formula & space group & system & functional & remark & result & experiment \\
\hline
NbWMo$_{2}$Se$_{8}$ & No. 156 & -3% biaxial strain in the (0001) plane & PBE+D3(BJ) & - & atomic volume 19.1 Å³/atom & - \\
CrZrCN & No. 8 & - & GGA-PBEsol & - & E$_{f}$ -0.79 eV/atom & - \\
germanium nitride (Ge$_{3}$N$_{4}$) & No. 159 & +1% biaxial strain in the (10-10) plane & GGA-PBEsol & - & computed E$_{g}$^dir 2.141 eV & - \\
Ru$_{4}$RhCoAl$_{6}$ & No. 99 & +2.25% biaxial strain in the (001) plane & r²SCAN & doubtful & electronic density of states near the Fermi level (within about 0.4 eV) 0.524 states/eV per atom & - \\
Hf$_{3}$ZrO$_{8}$ & No. 25 & - & GGA-PBE & - & unit cell dimension a 3.598 Å; cell parameter along the b axis 7.193 Å; cell parameter along the c axis 5.241 Å; ρ 9.239 g/cc; nearest-neighbor distance averaged over all atoms 2.066 Å; minimum first-shell distance around Zr 2.076 Å & - \\
Mo2S3Se & - & sheet, -0.5% biaxial strain in its plane & PET-MAD-S 1.6 (machine-learned potential) & - & strain energy 0.760 meV per atom; mean normal membrane stress (tension positive) -0.825 N/m & - \\
α-cesium tin iodide & - & - & HSE06@PBE & - & computed energy band gap 0.96 eV & - \\
K$_{3}$TaNb$_{2}$O$_{9}$ & No. 8 & - & HSE06@PBE & - & computed E$_{g}$^dir 4.189 eV & - \\
BST50 (BaSrTi$_{2}$O$_{6}$) & No. 38 & +1.5% biaxial strain in the (001) plane & GGA-PBE & - & unit cell dimension a 8.037 Å; cell parameter along the b axis 5.777 Å; cell parameter along the c axis 5.685 Å; ρ 5.243 g/cc; nearest-neighbor distance averaged over all atoms 2.064 Å; minimum first-shell distance around Ba 2.761 Å & - \\
Ga$_{4}$PAs$_{3}$ & No. 38 & - & r2SCAN+rVV10 & - & average electron effective mass 0.09 m₀ & GaP0.25As0.75 (alloy, F-43m): electron mass = 0.15 m_e (5.7e+18 carriers per cm³, 300 K, n-type, reflectivity and Faraday rotation) \\
wurtzite BP & P63mc & - & WC & - & average electron effective mass 0.34 m₀ & BP (zincblende, F-43m): electron mass = 0.67 m_e (300 K) \\
silica (SiO$_{2}$) & No. 15 & -1.5% biaxial strain in the (001) plane & GGA-PBEsol & - & average electron effective mass 0.82 m₀ & SiO2 (amorphous): electron mass = 0.5 m_e (film, tunnelling effective mass, thermally grown thin oxide, Fowler-Nordheim tunnelling) \\
Cd2SeTe & P4/mmm & - & GGA-PBEsol & - & electronic density of states near the Fermi level (within about 0.2 eV) 0.321 states/eV per atom; average Fermi velocity 4.887 10⁵ m/s & - \\
Pb$_{2}$SeTe & No. 156 & - & MACE-MPA-0 (machine-learned potential) & - & lowest optical phonon frequency at Γ (imaginary shown as negative) 27.46 1/cm & - \\
In$_{2}$GeSiO$_{7}$ & No. 8 & - & GGA-PBE & without LO-TO splitting & maximum zone-center phonon frequency (no LO-TO splitting) 1038 1/cm & - \\
K$_{2}$Na$_{3}$I$_{5}$ & No. 139 & - & PET-MAD-S 1.6 (machine-learned potential) & without LO-TO splitting & maximum zone-center phonon frequency (no LO-TO splitting) 165 1/cm & - \\
SrV2P4O14 & P-1 & -0.75% uniaxial strain along [010] & GGA-PBEsol & - & maximum first-shell bond length around vanadium 2.089 Å; average transverse strain 0.476 % & - \\
AgBiO$_{2}$ & No. 166 & - & LDA & - & E$_{f}$ -0.94 eV/atom & - \\
KH$_{2}$PO$_{3}$S & No. 8 & +0.5% biaxial strain in the (010) plane & PET-MAD-S 1.6 (machine-learned potential) & - & atomic volume 14.4 Å³/atom & unstrained KH2PO3S (Cm): volume = 14.40 Å³/atom (293 K, diffraction) \\
InScN$_{2}$ & No. 156 & - & PW91 & - & average electron effective mass 0.21 m₀ & - \\
Pb3Si5 & Pmm2 & - & GGA-PBEsol & - & atomic volume 26.6 Å³/atom & - \\
molybdenum disulfide (MoS$_{2}$) & - & 2D sheet & GGA-PBE & - & electron affinity χ 4.25 eV & - \\
CsCl-type TaMo & - & +3.6% shear strain between [001] and [110] & GGA-PBE & - & lowest optical phonon frequency at Γ (imaginary shown as negative) 216.8 1/cm & - \\
SnMgGe$_{2}$N$_{4}$ & No. 8 & -2.4% biaxial strain in the (001) plane & GGA-PBEsol & - & unit cell dimension a 8.715 Å; cell parameter along the b axis 5.442 Å; cell parameter along the c axis 5.137 Å; ρ 5.541 g/cc; nearest-neighbor distance averaged over all atoms 1.897 Å; minimum first-shell distance around N 1.811 Å & - \\
Ni$_{2}$NBr & No. 156 & at 20 GPa & r2SCAN+rVV10 & - & electronic density of states near the Fermi level (within about 0.2 eV) 0.892 states/eV per atom & - \\
zinc-blende gallium phosphide & No. 216 & -1% biaxial strain in the (110) plane & LDA & - & average electron effective mass 0.33 m₀ & GaP (F-43m): electron mass = 0.25 m_e (n-type, cyclotron mass, B along [100], pulsed-field cyclotron resonance) \\
Cs$_{2}$Al$_{2}$Br$_{3}$Cl$_{3}$ & No. 42 & on the lattice of Cs2Tl2Br3Cl3 & GGA-PBEsol & doubtful: a control may not isolate what it is meant to, or may not be quite as described & hole eff. mass (directional harmonic avg.) 1.174 m₀ & - \\
n = 2 Ruddlesden–Popper Sr$_{3}$Ti$_{2}$O$_{7}$ & - & -1.6% uniaxial strain along [110] & PET-OMat-S (machine-learned potential) & - & strain energy 2.353 meV per atom; uniaxial tensile stress (negative in compression) -3.567 GPa & - \\
B$_{4}$PAsSb$_{2}$ & No. 6 & - & HSE06+D3(BJ) & - & computed E$_{g}$^dir 1.202 eV & - \\
In$_{2}$SeS & No. 12 & - & rev-vdW-DF2 & - & atomic volume 28.4 Å³/atom & - \\
indium disilicate (In$_{2}$Si$_{2}$O$_{7}$) & No. 12 & - & GGA-PBE & - & minimum first-shell distance around In 2.148 Å; maximum first-shell bond length around indium 2.282 Å & - \\
Ge3Si & P63mc & - & rSCAN & doubtful: it includes the strain energy of another functional's geometry & E$_{f}$ 0.03 eV/atom & - \\